Computed values

* ZnMgO2 (P4/nmm, tetragonal): DFT-r2SCAN directionally averaged lattice thermal conductivity κL at room temperature 15.44 W m⁻¹ K⁻¹, κph(300 K) perpendicular to the c axis 17.44 W m⁻¹ K⁻¹, κph ∥ c at room temperature 11.45 W m⁻¹ K⁻¹, κl,avg (300 K, no isotope scattering) 15.73 W m⁻¹ K⁻¹
* Al4GaP5 (I-4, tetragonal), -0.8% biaxial strain in the (001) plane: PET-OMAD-S+D3(BJ) (machine-learned potential) directionally averaged lattice thermal conductivity κL at room temperature 34.16 W m⁻¹ K⁻¹, κph(300 K) perpendicular to the c axis 34.67 W m⁻¹ K⁻¹, κph ∥ c at room temperature 33.14 W m⁻¹ K⁻¹, κl,avg (300 K, no isotope scattering) 34.70 W m⁻¹ K⁻¹
* CsBiTe2 (R-3m): DFT-PBEsol (remark: doubtful: two programs disagree under PBEsol) directionally averaged lattice thermal conductivity κL at room temperature 1.486 W m⁻¹ K⁻¹, κph(300 K) perpendicular to the c axis 1.575 W m⁻¹ K⁻¹, κph ∥ c at room temperature 1.308 W m⁻¹ K⁻¹, κl,avg (300 K, no isotope scattering) 1.490 W m⁻¹ K⁻¹
* GaAlN2 (P-4m2, tetragonal), 3 + 3 superlattice: DFT-r2SCAN directionally averaged lattice thermal conductivity κL at room temperature 102.6 W m⁻¹ K⁻¹, κph(300 K) perpendicular to the c axis 125.8 W m⁻¹ K⁻¹, κph ∥ c at room temperature 56.15 W m⁻¹ K⁻¹, κl,avg (300 K, no isotope scattering) 112.2 W m⁻¹ K⁻¹
* hafnon (HfSiO4): DFT-r2SCAN directionally averaged lattice thermal conductivity κL at room temperature 20.36 W m⁻¹ K⁻¹, κph(300 K) perpendicular to the c axis 19.64 W m⁻¹ K⁻¹, κph ∥ c at room temperature 21.80 W m⁻¹ K⁻¹, κl,avg (300 K, no isotope scattering) 20.50 W m⁻¹ K⁻¹ [measured: thermal conductivity 11 W/(m K) (polycrystal, 295 K), thermal conductivity 13.3 W/(m K) (polycrystal, 97.6% dense, 303 K, laser flash and hot disk)]
* ZnBeTe2 (P-4m2, tetragonal), -0.8% uniaxial strain along [110]: DFT-r2SCAN directionally averaged lattice thermal conductivity κL at room temperature 20.27 W m⁻¹ K⁻¹, κph(300 K) perpendicular to the c axis 21.33 W m⁻¹ K⁻¹, κph ∥ c at room temperature 18.14 W m⁻¹ K⁻¹, κl,avg (300 K, no isotope scattering) 22.40 W m⁻¹ K⁻¹
* CaF2 (Fm-3m, cubic), -1.5% uniaxial strain along [110]: PET-OMat-S (machine-learned potential) directionally averaged lattice thermal conductivity κL at room temperature 7.394 W m⁻¹ K⁻¹, κl,avg (300 K, no isotope scattering) 7.421 W m⁻¹ K⁻¹ [measured: unstrained CaF2 (Fm-3m): thermal conductivity 10 W/(m K) (295 K)]
* AsP3 (R3, rhombohedral): PET-OMAD-S (machine-learned potential) directionally averaged lattice thermal conductivity κL at room temperature 12.83 W m⁻¹ K⁻¹, κph(300 K) perpendicular to the c axis 12.86 W m⁻¹ K⁻¹, κph ∥ c at room temperature 12.76 W m⁻¹ K⁻¹, κl,avg (300 K, no isotope scattering) 12.83 W m⁻¹ K⁻¹
* ferroelectric TaLiO3, +1.5% biaxial strain in the (0001) plane: PET-OMat-S+D3(BJ) (machine-learned potential) directionally averaged lattice thermal conductivity κL at room temperature 5.769 W m⁻¹ K⁻¹, κph(300 K) perpendicular to the c axis 5.098 W m⁻¹ K⁻¹, κph ∥ c at room temperature 7.110 W m⁻¹ K⁻¹, κl,avg (300 K, no isotope scattering) 5.781 W m⁻¹ K⁻¹ [measured: unstrained TaLiO3 (R3c): thermal conductivity 4.2 W/(m K) (single crystal), thermal conductivity 4.4 W/(m K) (298 K)]
* GeSiC2 (R3m, rhombohedral), -0.5% uniaxial strain along [0001]: PET-OMAD-S (machine-learned potential) directionally averaged lattice thermal conductivity κL at room temperature 182.3 W m⁻¹ K⁻¹, κph(300 K) perpendicular to the c axis 210.2 W m⁻¹ K⁻¹, κph ∥ c at room temperature 126.6 W m⁻¹ K⁻¹, κl,avg (300 K, no isotope scattering) 246.9 W m⁻¹ K⁻¹
* HfLi2N2 (P-3m1, trigonal): DFT-r2SCAN directionally averaged lattice thermal conductivity κL at room temperature 14.90 W m⁻¹ K⁻¹, κph(300 K) perpendicular to the c axis 18.50 W m⁻¹ K⁻¹, κph ∥ c at room temperature 7.682 W m⁻¹ K⁻¹, κl,avg (300 K, no isotope scattering) 15.10 W m⁻¹ K⁻¹
* Si2C3 (I-4m2, tetragonal), at 2.5 GPa: PET-OMat-S (machine-learned potential) directionally averaged lattice thermal conductivity κL at room temperature 71.82 W m⁻¹ K⁻¹, κph(300 K) perpendicular to the c axis 78.60 W m⁻¹ K⁻¹, κl,avg (300 K, no isotope scattering) 76.04 W m⁻¹ K⁻¹
* BeO (F-43m): DFT-PBEsol directionally averaged lattice thermal conductivity κL at room temperature 414.6 W m⁻¹ K⁻¹, κl,avg (300 K, no isotope scattering) 424.8 W m⁻¹ K⁻¹ [measured: BeO (P63mc): thermal conductivity 2.5 W/(cm K) (approximate)]
* ZnMg3O4 (P-43m, cubic), at 16 GPa: DFT-r2SCAN directionally averaged lattice thermal conductivity κL at room temperature 40.35 W m⁻¹ K⁻¹, κl,avg (300 K, no isotope scattering) 43.72 W m⁻¹ K⁻¹
* ZnCd3Se4 (P3m1, trigonal): PET-OMat-S (machine-learned potential) directionally averaged lattice thermal conductivity κL at room temperature 4.281 W m⁻¹ K⁻¹, κph(300 K) perpendicular to the c axis 4.148 W m⁻¹ K⁻¹, κph ∥ c at room temperature 4.547 W m⁻¹ K⁻¹, κl,avg (300 K, no isotope scattering) 4.354 W m⁻¹ K⁻¹
* GeC7 (P-43m, cubic): DFT-r2SCAN directionally averaged lattice thermal conductivity κL at room temperature 128.8 W m⁻¹ K⁻¹, κl,avg (300 K, no isotope scattering) 160.4 W m⁻¹ K⁻¹
* cubic diamond (C), -1.2% biaxial strain in the (110) plane: PET-OMAD-S (machine-learned potential) directionally averaged lattice thermal conductivity κL at room temperature 2245 W m⁻¹ K⁻¹, κl,avg (300 K, no isotope scattering) 2948 W m⁻¹ K⁻¹ [measured: unstrained C (Fd-3m): thermal conductivity 2200 W/(m K) (300 K)]
* zincblende InSb (F-43m, cubic), at 3 GPa: DFT-r2SCAN directionally averaged lattice thermal conductivity κL at room temperature 16.40 W m⁻¹ K⁻¹, κl,avg (300 K, no isotope scattering) 16.54 W m⁻¹ K⁻¹ [measured: InSb (F-43m) at ambient pressure: thermal conductivity 0.17 W/(cm K) (273 K)]
* In2Te5 (I4/m): DFT-PBEsol (remark: doubtful: two programs disagree under PBEsol) directionally averaged lattice thermal conductivity κL at room temperature 1.525 W m⁻¹ K⁻¹, κph(300 K) perpendicular to the c axis 1.392 W m⁻¹ K⁻¹, κph ∥ c at room temperature 1.790 W m⁻¹ K⁻¹, κl,avg (300 K, no isotope scattering) 1.539 W m⁻¹ K⁻¹ [measured: In2Te5 (C2/c): thermal conductivity 0.411 W/(m K) (along c, 300 K, less the electrons' part, PPMS two-probe thermal transport), thermal conductivity 0.916 W/(m K) (in the basal plane, 300 K, less the electrons' part, PPMS two-probe thermal transport)]
* ZnMg2O3 (P-6m2, hexagonal), +1% biaxial strain in the (0001) plane: PET-OMAD-S (machine-learned potential) directionally averaged lattice thermal conductivity κL at room temperature 21.93 W m⁻¹ K⁻¹, κph(300 K) perpendicular to the c axis 18.41 W m⁻¹ K⁻¹, κph ∥ c at room temperature 28.97 W m⁻¹ K⁻¹, κl,avg (300 K, no isotope scattering) 22.58 W m⁻¹ K⁻¹
* wurtzite ZnS (P63mc, hexagonal), at 6 GPa: PET-OMat-S (machine-learned potential) directionally averaged lattice thermal conductivity κL at room temperature 40.09 W m⁻¹ K⁻¹, κph(300 K) perpendicular to the c axis 39.36 W m⁻¹ K⁻¹, κph ∥ c at room temperature 41.54 W m⁻¹ K⁻¹, κl,avg (300 K, no isotope scattering) 46.48 W m⁻¹ K⁻¹ [measured: ZnS (phase not stated) at ambient pressure: thermal conductivity 27 W/(m K) (grade ZnS(m)), thermal conductivity 27.2 W/(m K) (293 K); ZnS (wurtzite, P63mc) at ambient pressure: thermal conductivity 27 W/(m K) (in the basal plane)]
* Sr2BN2Br (R-3m, rhombohedral): DFT-r2SCAN (remark: doubtful: two programs disagree under PBEsol) directionally averaged lattice thermal conductivity κL at room temperature 5.264 W m⁻¹ K⁻¹, κph(300 K) perpendicular to the c axis 6.341 W m⁻¹ K⁻¹, κl,avg (300 K, no isotope scattering) 5.329 W m⁻¹ K⁻¹
* BiCo2Zr2Sb (P-4m2, tetragonal), 2 + 2 superlattice: PET-OMat-S (machine-learned potential) directionally averaged lattice thermal conductivity κL at room temperature 11.82 W m⁻¹ K⁻¹, κph(300 K) perpendicular to the c axis 13.88 W m⁻¹ K⁻¹, κph ∥ c at room temperature 7.683 W m⁻¹ K⁻¹, κl,avg (300 K, no isotope scattering) 12.10 W m⁻¹ K⁻¹
* MgCN2 (R-3m, rhombohedral), -1% uniaxial strain along [11-20]: PET-MAD-S 1.6 (machine-learned potential) directionally averaged lattice thermal conductivity κL at room temperature 24.31 W m⁻¹ K⁻¹, κph(300 K) perpendicular to the c axis 23.05 W m⁻¹ K⁻¹, κph ∥ c at room temperature 26.83 W m⁻¹ K⁻¹, κl,avg (300 K, no isotope scattering) 25.20 W m⁻¹ K⁻¹